Computed values

optB86b-vdW run on ordered KSn₀.₅Ge₀.₅Sb (P3m1, trigonal), Bi substituting for Sn (Bi_Sn) (site 1 of 2), 1 out of 8 (remark: doubtful: the moment doesn't fit the electron count, so bands are partly filled on this k-mesh) finished: total spin moment per cell = 0.712 μB, maximum site-projected spin moment = 0.066 μB
SevenNet-l3i5 (machine-learned potential) run on Hf2GeSiO8 (I-4), neutral Ge-on-Hf antisite (site 2 of 2), 24-atom cell, from the pure elements finished: defect formation energy = 8.4 eV
PBE run on Al₃AuCo₂CuIn₃ (Pm, monoclinic) finished: cell volume per atom = 17 Å³/atom
r2SCAN run on B₄Y (P4/mbm, tetragonal), neutral Y vacancy (V_Y), 40-atom supercell finished: average outward movement of the atoms coordinating the defect site = 0.001 angstrom, displacement d_max of the most displaced host atom = 0.079 angstrom
PBE+D3 run on Al3GaP4 (P-43m), Ge substituting for Ga, 1 in 4 (remark: doubtful: the moment doesn't fit the electron count, so bands are partly filled on this k-mesh) finished: total spin moment per cell = 0.702 μB, maximum site-projected spin moment = 0.069 μB
PBE run on CuSSe (Pmn2₁, orthorhombic) finished: formation energy from the elements = -0.1 eV/atom
HSE06@PBE run on SnGe2O6 (C2) finished: calculated maximum gap around the Fermi energy = 4.527 eV, calculated energy separation between the highest filled and lowest empty states = 4.527 eV
PBEsol run on (010) CaLiN surface (Pnma, orthorhombic), t_film = 5.4 Å finished: electron affinity (EA) = 2.7 eV
PBEsol run on CGeSi₂ (Cm, monoclinic), neutral Ge on the Si site (Ge_Si) (site 4 of 6), 36-atom supercell finished: DOS near EF (about ±0.4 eV) = 0.196 states/eV per atom
GLLB-SC run on Cd₂HgS₆Zn₃ (P1, triclinic) finished: hole conductivity effective mass (directional harmonic mean) = 0.420 m_e
PBE+D2 run on hexagonal GeSb₂Te₄, nanosheet, layer count 2 finished: ionisation energy = 4.5 eV
PBEsol run on sulvanite-type Cu₃Se₄Ta, neutral Cu on the Ta site (Cu_Ta), 32-atom supercell (remark: doubtful: the moment doesn't fit the electron count, so bands are partly filled on this k-mesh) finished: calculated maximum gap around the Fermi energy = 1.075 eV, calculated energy separation between the highest filled and lowest empty states = 0.000 eV; vs experimental value: undoped Cu3Se4Ta (P-43m): band gap = 2.43 eV (powder, optical absorption)